Simulation summary

Crystal & Space group & Case & Theory & Remark & Result & observed \\
\hline
SnPtS$_{4}$ & No. 10 & - & PET-OMat-S+D3(BJ) (machine-learned potential) & - & shear modulus (Hill average) 31.26 GPa; Young's modulus (Hill average) 77.02 GPa; Poisson's ratio (Hill average) 0.232 & - \\
Sn$_{2}$GeSi$_{5}$ & No. 35 & - & GFN1-xTB (tight binding) & - & shear modulus (Hill average) 31.75 GPa; Young's modulus (Hill average) 82.85 GPa; Poisson's ratio (Hill average) 0.305; Vickers hardness (empirical estimate) 4.794 GPa; longitudinal speed of sound in a polycrystal 5.343 km/s; transverse speed of sound in a polycrystal 2.832 km/s & - \\
GaRu$_{3}$C & No. 221 & - & DFT-r2SCAN & - & density of states within about 0.2 eV of the Fermi level 0.870 states/eV per atom & - \\
V$_{3}$Ga (vanadium-gallium) & No. 194 & - & DFT-PBE & - & formation energy -0.09 eV/atom & - \\
SnSiO$_{4}$ & No. 4 & - & DFT-PBEsol & - & volume 14.7 Å³/atom & - \\
HfZrSi$_{2}$O$_{8}$ & No. 119 & at 5 GPa & DFT-PBEsol & - & lattice constant a 6.531 Å; lattice constant c 5.933 Å; density 5.957 g/cm³; mean distance to the nearest neighbour 1.698 Å; shortest distance from Hf to its first shell of neighbours 2.090 Å; longest distance from Hf to its first shell of neighbours 2.238 Å & - \\
KTlAl$_{2}$H$_{8}$ & No. 65 & - & RPBE & doubtful & computed band gap 2.13 eV & - \\
Nb$_{3}$MoSi$_{4}$ & No. 6 & - & DFT-PBE & - & volume 15.3 Å³/atom & - \\
alpha-quartz germanium dioxide & - & - & DFT-PBE & - & formation energy -1.50 eV/atom & formation enthalpy -551 kJ/mol (hexagonal, 298 K) \\
Bi2Te2Se & - & sheet, +3% biaxial strain in its plane & MS2 & doubtful & ionization energy 6.19 eV & - \\
In$_{3}$GaTeSe$_{3}$ & No. 156 & - & PET-OMat-S+D3(BJ) (machine-learned potential) & - & elastic constant C44 10.38 GPa & - \\
FePt$_{2}$Ni & No. 123 & - & vdW-DF-C09 & - & density of states within about 0.2 eV of the Fermi level 0.870 states/eV per atom; spin polarisation near the Fermi level -53.22 %; largest spin moment on one atom 3.144 μB & - \\
SbGa$_{2}$BN$_{4}$ & No. 8 & at 5 GPa & DFT-PBEsol & - & volume 10.6 Å³/atom & - \\
InTaSe$_{4}$ & No. 187 & - & r²SCAN+D3(BJ) & - & formation energy -0.52 eV/atom & - \\
Sb (antimony) & No. 229 & - & PBE+SOC & doubtful & mean Fermi velocity 13.71 10⁵ m/s; energy relative to the Pm-3m structure 148.8 meV/atom & - \\
As & Pm-3m & - & DFT (LDA) & - & volume 19.2 Å³/atom & As (R-3m): volume 21.52 Å³/atom (299 K, diffraction) \\
Co$_{3}$NiSi$_{8}$ & No. 12 & under biaxial strain of +2.4% in the (100) plane & GFN1-xTB (tight binding) & - & volume 14.3 Å³/atom & - \\
Ge2ZrTiO6 & R3m & +2.4% uniaxial strain along [0001] & DFT-PBE & - & volume 13.9 Å³/atom & - \\
In (indium) & No. 166 & - & DFT-PBE & doubtful: it relaxed to a cell whose proportions differ from the given one's by over 8% & volume 27.8 Å³/atom & In (I4/mmm): volume 25.49 Å³/atom (diffraction) \\
MgZn$_{2}$O$_{3}$ & No. 186 & - & rSCAN & - & computed smallest direct gap 1.791 eV & MgZn2O3 (alloy, P63mc): band gap 3.99 eV (film, optical transmission) \\
HfZrSnS$_{6}$ & No. 156 & - & PBE+D3(BJ) & - & computed smallest direct gap 1.536 eV & - \\
MgCdTe$_{2}$ & No. 160 & (0001) plane strained biaxially by -3%, remaining dimensions unchanged & PET-OMat-S (machine-learned potential) & - & energy relative to the unstrained cell 16.96 meV/atom; mean in-plane stress, positive in tension -2.740 GPa & - \\
GeSi$_{3}$ & No. 8 & +2% axial strain along [001] at fixed cross-section & DFT-PBE & - & mean electron effective mass 0.24 m_e & - \\
MoVN$_{2}$ & No. 25 & - & DFT-PBEsol & - & lowest optical phonon at the zone centre (negative if imaginary) 236.3 cm⁻¹ & - \\
TiW3 & C2/m & - & DFT-r2SCAN & - & lattice constant a 9.532 Å; lattice constant b 4.468 Å; lattice constant c 6.346 Å; density 15.63 g/cm³; mean distance to the nearest neighbour 2.714 Å; β of the conventional cell 109.5 ° & - \\
CeYCo$_{4}$Si$_{4}$ & No. 12 & under biaxial strain of +1% in the (001) plane & PET-OMat-S (machine-learned potential) & - & energy relative to the unstrained cell 2.452 meV/atom; mean in-plane stress, positive in tension 2.587 GPa & - \\
CaCo2O4 & Fd-3m & - & DFT-PBEsol & - & formation energy -1.65 eV/atom & - \\
Ag3Bi & Pmm2 & - & DFT-PBEsol & - & lowest optical phonon at the zone centre (negative if imaginary) 60.24 cm⁻¹ & - \\
AgGaSeTe & No. 9 & under biaxial strain of +2.4% in the (001) plane & HSE06@PBE & - & computed band gap 1.09 eV & - \\
SrHfO$_{3}$ (strontium hafnate) & No. 74 & - & PBE0@PBE & - & computed band gap 6.49 eV & SrHfO3 (cubic perovskite, Pm-3m): band gap 6.1 eV \\
PdNi$_{3}$Si$_{4}$ & No. 6 & - & DFT-r2SCAN & - & formation energy -0.46 eV/atom & - \\
MnFePd$_{3}$Ni$_{3}$ & No. 38 & - & MACE-MPA-0 (machine-learned potential) & - & lowest optical phonon at the zone centre (negative if imaginary) 98.03 cm⁻¹ & - \\